formula	space group	system	method	remark	result	expt.
Al3BP2As2	Pmm2	-	DFT-LDA	-	mean electron mass 0.36 m_e	-
Ni2CuAl	Pmmm	-	WC	-	calculated band gap 0.00 eV	-
Li2ZnBr3Cl	Cm	-	DFT (r2SCAN)	-	highest zone-centre vibration of the computed cell 353.9 cm⁻¹; energy of mixing from Li2ZnBr4 and Li2ZnCl4 in the P-42m structure 1.75 meV/atom	-
ordered HgS0.5Se0.5	P-4m2	-	DFT (r2SCAN)	-	lattice constant a 4.279 Å; lattice constant c 6.064 Å; density 7.661 g/cm³; mean distance to the nearest neighbour 2.601 Å; mean distance from Hg to its 4 nearest neighbours 2.623 Å	-
ordered Zn0.25Hg0.75S0.25Se0.5Te0.25	Pmm2	-	DFT (r2SCAN)	-	mean distance from Zn to its 4 nearest neighbours 2.452 Å	-
L12 TiPd3	-	+0.75% isotropic strain within the (111) plane	HISS	doubtful: the average over energy may be far from the value at the Fermi level itself, and can even change the other way	density of states within about 0.2 eV of the Fermi level 0.301 states/eV per atom	-
ordered Cd0.375Hg0.625S0.75Se0.25	P3m1	-	DFT-LDA	-	calculated band gap 0.00 eV	-
L12 Ag3In	-	+1% axial strain in the [111] direction	WC	doubtful: the k-mesh, or the interpolation on it, may be too coarse	volume 18.1 Å³/atom	unstrained Ag3In (Pm-3m): volume = 17.79 Å³/atom (diffraction)
Ta3TiMo2	P4/mmm	-	DFT (PBEsol)	-	resistivity times mean free path, ρλ (in the basal plane) 5.245 10⁻¹⁶ Ω m²; resistivity times mean free path, ρλ (along c) 14.22 10⁻¹⁶ Ω m²; Poisson's ratio (Hill average) 0.349; longitudinal speed of sound in a polycrystal 4.751 km/s; transverse speed of sound in a polycrystal 2.285 km/s; elastic Debye temperature 300.1 K	-
inverse Heusler Fe2CoSi	F-43m	-	hybrid DFT (HSE06)	doubtful: the run may have ended in a false, metastable or unconverged electronic or spin state	lowest optical phonon at the zone centre (negative if imaginary) -377.4 cm⁻¹	-
Pd4Ag3Au	R-3m	-	DFT (PBEsol)	-	bulk modulus 167 GPa	-
half-Heusler ZrRhSb	-	-	PET-OMAD-S (machine-learned potential)	-	bulk modulus 132 GPa	-
CuBiW2O8	P1	(001)-plane biaxial strain: +1%, cell clamped out of plane	DD-r²SCANH	-	calculated band gap 2.56 eV	unstrained CuBiW2O8 (P1): band gap = 1.8 eV (powder, UV-visible absorption)
Ga6PAs5	C222	at the lattice parameters of Al6PAs5	DFT (PBEsol)	-	calculated smallest direct gap 0.561 eV	-
ZrTiMoN3	Imm2	-	hybrid DFT (HSE06)	-	energy of formation -1.26 eV/atom	-
LiS8	P-1	at 3 GPa	r²SCAN+D3(BJ)	-	density of states within about 0.2 eV of the Fermi level 0.234 states/eV per atom	-
CsZnCdBO3Cl2	R3	-	DFT (PBEsol)	-	static permittivity 5.3	-
BaCu2HfS4	I222	-2.4% axial strain in the [100] direction	AM05	-	energy relative to the unstrained cell 2.871 meV/atom; uniaxial stress, positive in tension -1.630 GPa	-
NbGa3	I4/mmm	+0.8% axial strain in the [001] direction	HSEsol	-	lowest optical phonon at the zone centre (negative if imaginary) 94.71 cm⁻¹	-
ordered K0.25Na0.75CN	Fmm2	-	RPA@r²SCAN	-	energy of formation -0.38 eV/atom	-
Zr2Se	P4/nmm	-	DFT (PBEsol)	-	calculated band gap 0.00 eV	-
Ba2Sc2O5	P4/mmm	at 3 GPa	DFT (PBEsol)	-	lowest optical phonon at the zone centre (negative if imaginary) 81.59 cm⁻¹	-
AgPd2Sn	P4/mmm	-	rSCAN	-	density of states within about 0.4 eV of the Fermi level 0.421 states/eV per atom	-
CuHg2InTe4	Cm	+3.6% isotropic strain within the (010) plane	DFT (r2SCAN)	without LO-TO splitting	top optical phonon 158 cm-1	-